Simulation summary

* Ge4As2Te7 (0001) (R-3m) on Te (10-10) (P3_121): r²SCAN+rVV10 with HSE06 band edges valence band lineup (Ge4As2Te7 measured from Te) -0.0123 eV
* Ti0.9Al0.1O1.95 on 4H-SiC: r2SCAN meta-GGA (remark: a learned potential made the glass) density of the dielectric 3.34 g/cm^3, ε_∞ of the gate dielectric 4.57
* SrPd5 (10-10) (P6/mmm) on Al2TiO5 (011) (Cmcm): r²SCAN+rVV10 shortest nearest-neighbor distance across the interface 2.10 Å, interface dipole potential step ΔV -0.443 eV
* α-Ga4GeO8: r2SCAN meta-GGA average volume per atom 10.8 Å³ per atom; vs measured: volume 10.84 Å³/atom (diffraction)
* monolayer Bi2Te3 on HfN(100): r²SCAN+rVV10 unrelaxed work of adhesion 1.31 J/m2, height of the monolayer above the substrate surface 2.92 Å, WF of the contact 2.27 eV, VL shift on addition of the two-dimensional layer 1.77 eV
* Ba0.5Sr0.5TiO3/KTaO3 heterostructure, coherently strained to (001)-oriented KTaO3: a dielectric-dependent hybrid+SOC (remark: this method failed a lab check: barrier for electrons) conduction band lineup (KTaO3 measured from Ba0.5Sr0.5TiO3) 0.127 eV
* Re contact on CdS (10-10): r2SCAN meta-GGA interfacial energy σ 1.26 J/m2
* TaTe4 (100) (P4/mcc) on MoP (0001) (P-6m2), coincidence cell 3: r²SCAN+rVV10 interfacial work of separation 2.60 J/m2, shortest nearest-neighbor distance across the interface 2.62 Å, Φ(TaTe4) − Φ(MoP) 0.599 eV